First-principles data

| formula | symmetry | case | method | remark | top optical phonon [cm-1] | measured |
|---|---|---|---|---|---|---|
| TiTaMn4 | P-3m1 | - | DFT (PBEsol) | without LO-TO splitting | 353 | - |
| BaSr4La4 | I4/mmm | - | SevenNet-l3i5 (machine-learned potential) | without LO-TO splitting | 85 | - |
| Li<sub>2</sub>HgSiS<sub>2</sub>Se<sub>2</sub> | Fmm2 | - | SevenNet-0+D3(BJ) (machine-learned potential) | without LO-TO splitting | 463 | - |
| MgGeO3 | Pbca | -2.25% biaxial strain in the (001) plane, other dimensions held | HSE06 hybrid DFT | without LO-TO splitting | 957 | unstrained MgGeO3 (Pbca): highest zone-centre phonon 903 cm⁻¹ (powder, micro-Raman spectroscopy) |
| magnesium molybdate (MgMoO<sub>4</sub>) | C2/c | - | rVV10 | without LO-TO splitting | 887 | - |
| PbPdPt<sub>2</sub>O<sub>6</sub> | Cmmm | - | DFT (PBEsol) | without LO-TO splitting | 633 | - |
| LaCdPTe | R-3m | - | SevenNet-0 (machine-learned potential) | without LO-TO splitting | 233 | - |
| Cd<sub>4</sub>Zn<sub>2</sub>S<sub>3</sub>Te<sub>3</sub> | P3m1 | - | SOGGA | without LO-TO splitting | 318 | - |
| Rh<sub>4</sub>Cu<sub>2</sub>In<sub>2</sub>BC | I4/mmm | - | PET-OMat-S (machine-learned potential) | without LO-TO splitting | 683 | - |
| WIr<sub>2</sub>Co | Ama2 | - | SevenNet-0 (machine-learned potential) | without LO-TO splitting | 198 | - |
| Sc2S2Se | R-3m | - | rev-vdW-DF2 | without LO-TO splitting | 345 | - |
| AgCd<sub>2</sub>AlSe<sub>4</sub> | I-42m | - | DFT-LDA | without LO-TO splitting | 358 | - |
| Sc<sub>4</sub>CoCu<sub>2</sub>Ga | R-3m | - | PET-OMat-S (machine-learned potential) | without LO-TO splitting | 246 | - |
| CsZnP | P-6m2 | - | DFT-LDA | without LO-TO splitting | 330 | - |
| Au<sub>2</sub>CoGeS<sub>4</sub> | Pmn2<sub>1</sub> | - | PET-OMat-S (machine-learned potential) | not the ground state; doubtful: it relaxed to a cell whose proportions differ from the given one's by over 8%; without LO-TO splitting | 352 | - |
| RbKS<sub>5</sub> | Cm | - | r2SCAN meta-GGA | without LO-TO splitting | 493 | - |
| ordered GaTe<sub>0.5</sub>Se<sub>0.5</sub> | P6<sub>3</sub>mc | -1.6% biaxial strain parallel to (0001) | rev-vdW-DF2 | without LO-TO splitting | 288 | - |
| Ba3SnO4 | Amm2 | - | DFT (PBEsol) | without LO-TO splitting | 473 | - |
| NiPtCu6 | P4/mmm | - | PET-OMat-S (machine-learned potential) | without LO-TO splitting | 242 | - |
| AgIn<sub>3</sub>Sb<sub>2</sub>Te<sub>2</sub> | P-4m2 | - | DFT (PBEsol) | without LO-TO splitting | 178 | - |
| ordered Al<sub>0.5</sub>Ga<sub>0.5</sub>N | P3m1 | uniaxial strain ε = -2.4% along [0001] | DFT (PBEsol) | without LO-TO splitting | 719 | - |
| Lu2TeS | R3m | - | optB88-vdW | without LO-TO splitting | 294 | - |
| Sn<sub>3</sub>Cd<sub>3</sub>STe<sub>5</sub> | Cm | - | PET-OMAD-S (machine-learned potential) | without LO-TO splitting | 186 | - |
| C<sub>14</sub>H<sub>8</sub>S<sub>6</sub> | P2<sub>1</sub>/c | 2 GPa | HSE06+D3(BJ) | without LO-TO splitting | 3317 | - |